{"compound": "cubic Ir₃InB", "space_group": "Pm3̄m", "method": "r2SCAN", "CIELAB lightness L*": 79, "CIELAB a*": -6, "CIE b*": 5, "C*ab": 8}
{"compound": "TaNi2Te2", "space_group": "Pnma", "method": "HSE06", "calculated band gap in the presence of spin-orbit coupling [eV]": 0.00}
{"compound": "tetragonal LaMgGeF", "space_group": "P4/nmm", "method": "r2SCAN", "effective mass of electrons in the (001) plane [m_e]": 0.23, "c-axis electron effective mass [m_e]": 1.5}
{"compound": "GdMnSi", "space_group": "P4/nmm", "method": "r2SCAN", "remark": "metallic, and in good metals electrons carry most of the heat", "Wiedemann–Franz estimate of the electron thermal conductivity in PBEsol at 300 K [W/m-K]": 7.5, "ratio of bulk to shear moduli (K/G)": 1.33, "longitudinal speed of sound [km/s]": 4.86, "shear wave velocity [km/s]": 2.97, "average elastic wave velocity vm [km/s]": 3.28, "Debye temperature (ΘD) [K]": 362, "minimum lattice thermal conductivity κ_min [W/m-K]": 0.82}
{"compound": "AuSb2", "space_group": "Pnnm", "method": "r²SCAN+rVV10", "average volume per atom [Å³ per atom]": 26, "experiment": "AuSb2 (Fm-3m): volume 24.57 Å³/atom (diffraction)"}
{"compound": "rhombohedral BaPtAl₂", "space_group": "R3̄m", "method": "r2SCAN", "average Bader volume of Ba [Å3]": 31.0, "average Bader volume of Pt [Å3]": 42.4, "average Bader volume of Al [Å3]": 13.3}
{"compound": "Au7Sn3", "space_group": "C2/m", "method": "r2SCAN", "average volume per atom [Å³ per atom]": 20}
{"compound": "cubic Fr₂AgAlF₆", "space_group": "Fm3̄m", "method": "r2SCAN", "electron DOS mass mde [m_e]": 0.51, "NC (300 K) [cm⁻³]": 9.2e+18, "energy separation to the next conduction band [eV]": 3.81, "mh* [m_e]": 13, "effective hole mass for density of states calculations [m_e]": 29, "effective density of states in the valence band at 300 K [cm⁻³]": 3.9e+21}
{"compound": "cubic Mg₃Co₃Si₈", "space_group": "F4̄3m", "method": "r2SCAN", "real part of the dielectric constant at a wavelength of 633 nm": 9.2, "ε″(633 nm)": 22}
{"compound": "Zr3GeN2", "space_group": "P63/mmc", "method": "r2SCAN", "mean Bader charge on zirconium atoms [e]": 1.69, "mean Bader charge on germanium atoms [e]": -1.17, "mean Bader charge on nitrogen atoms [e]": -1.95}
{"compound": "NdAu3Al7", "space_group": "R-3c", "method": "r2SCAN", "remark": "4f levels left out", "calculated bandgap energy [eV]": 0.0}
{"compound": "orthorhombic Y₃PdZn", "space_group": "Fmmm", "method": "r2SCAN", "average volume per atom [Å³ per atom]": 24}
{"compound": "Ag2SbF8", "space_group": "C2/m", "method": "r²SCAN+rVV10", "relative change in magnetic moment per unit volumetric strain, (dM/M)/(dV/V)": 0.15, "K [GPa]": 44.3}
{"compound": "orthorhombic La₃Mg₂Ga₉", "space_group": "Immm", "method": "r2SCAN", "CIELAB lightness L*": 82, "CIELAB a*": 0.00, "CIE b*": 0.00, "C*ab": 1}
{"compound": "tetragonal BaSrCa₂Pd", "space_group": "P4/mmm", "method": "r2SCAN", "EFG Vzz (Ba) [×10²¹ V/m²]": -7.97, "asymmetry parameter of the electric field gradient at Ba": 0.00, "Ba quadrupolar coupling constant CQ (absolute value) [MHz]": 45.5, "highest ν_NQR(Ba) [MHz]": 22.7, "EFG Vzz (Sr) [×10²¹ V/m²]": -0.95, "asymmetry parameter of the electric field gradient at Sr": 0.00}
{"compound": "rhombohedral BaPu(BO₃)₂", "space_group": "R3̄", "method": "r²SCAN+U", "modulus of the Pu atomic spin moment with SO coupling [μ_B]": 3.44, "net μ_spin (SOC) [μB per formula unit]": 3.85}
{"compound": "cubic V₆NiPt", "space_group": "Pm3̄", "method": "r2SCAN", "V 3d PDOS at EF (states/eV/V atom)": 1.13, "Ni 3d PDOS at EF (states/eV/Ni atom)": 0.90, "Pt 5d PDOS at EF (states/eV/Pt atom)": 0.27}
{"compound": "orthorhombic Ca₃Mn₂O₇", "space_group": "Cmcm", "method": "HSE06", "max abs(m) in Mn atomic spheres [μ_B]": 2.54}
{"compound": "orthorhombic Y₄NpP₅", "space_group": "Immm", "method": "r2SCAN", "average volume per atom [Å³ per atom]": 23}
{"compound": "BaAg2S2", "space_group": "I41/amd", "method": "r²SCAN+rVV10", "EFG Vzz (S) [×10²¹ V/m²]": -7.14, "asymmetry parameter of the electric field gradient at S": 0.23, "S quadrupolar coupling constant CQ (absolute value) [MHz]": 12.0, "highest ν_NQR(S) [MHz]": 6.04}
{"compound": "monoclinic iridium triiodide (IrI₃)", "space_group": "C2/m", "method": "r²SCAN+rVV10 shifted to the HSE06 gap", "calculated onset–gap separation (E_onset − E_gap) [eV]": 0.15, "photon energy at which the direct absorption coefficient reaches 10 μm⁻¹ [eV]": 2.68, "linear absorption coefficient (direct transitions, 589 nm) [per μm]": 0.00, "ideal solar conversion efficiency of a 0.5 micron thick PV cell without phonon-assisted absorption [%]": 13.7}
{"compound": "cubic HfNi₄Pd", "space_group": "F4̄3m", "method": "r²SCAN + SOC", "spin magnetization μ₀M [T]": 0.19}
{"compound": "WRhB", "space_group": "Cmcm", "method": "r2SCAN", "shear modulus of elasticity [GPa]": 139, "elastic modulus [GPa]": 364, "Poisson ratio (ν)": 0.31, "theoretical density [g/cc]": 14.2, "K [GPa]": 314, "elastic anisotropy index Aᵁ": 1.6}
{"compound": "wulfenite (lead molybdenum oxide)", "space_group": "I4₁/a", "method": "r2SCAN", "hole effective mass in the ab plane [m_e]": 1.2, "hole effective mass along the c axis [m_e]": 3.6}
{"compound": "Fe3Co5", "space_group": "Cmmm", "method": "r2SCAN", "Fe 3d PDOS at EF (states/eV/Fe atom)": 0.50, "Co 3d PDOS at EF (states/eV/Co atom)": 0.61}
{"compound": "CoPd2O6", "space_group": "P-31m", "method": "r²SCAN+U+rVV10", "VB1–VB2 splitting in the spin channel of the VBM [eV]": 0.06}
{"compound": "monoclinic Sc₂Ti₃Si₄", "space_group": "P2₁/c", "method": "r2SCAN", "Sc 3d PDOS at EF (states/eV/Sc atom)": 0.77, "Ti 3d PDOS at EF (states/eV/Ti atom)": 1.31, "Si 3p PDOS at EF (states/eV/Si atom)": 0.093}
{"compound": "Sr2Au4Zn3Al", "space_group": "P-4m2", "method": "r2SCAN", "EFG Vzz (Sr) [×10²¹ V/m²]": -0.78, "asymmetry parameter of the electric field gradient at Sr": 0.90, "Sr quadrupolar coupling constant CQ (absolute value) [MHz]": 5.75, "highest ν_NQR(Sr) [MHz]": 0.892, "EFG Vzz (Al) [×10²¹ V/m²]": -0.12, "asymmetry parameter of the electric field gradient at Al": 0.00}
{"compound": "tetragonal WMoB₂", "space_group": "I4̄m2", "method": "r2SCAN", "ε″ (interband, 3 eV)": 14, "ε″ (interband, 5 eV)": 14}
{"compound": "Sr2PdAu3Ga4", "space_group": "P-4m2", "method": "r2SCAN", "ε″ (interband, 0.5 eV)": 70, "ε″ (interband, 0.75 eV)": 60, "ε″ (interband, 1 eV)": 44, "ε″ (interband, 1.25 eV)": 31, "ε″ (interband, 1.5 eV)": 23, "ε″ (interband, 2 eV)": 15}
{"compound": "rhombohedral YPt₄CuAl₂", "space_group": "R3̄m", "method": "r2SCAN", "E_f [eV per atom]": -0.9}
{"compound": "RbCu2F7", "space_group": "C2/c", "method": "r2SCAN", "Cu quadrupolar coupling constant CQ (absolute value) [MHz]": 141, "highest ν_NQR(Cu) [MHz]": 70.6}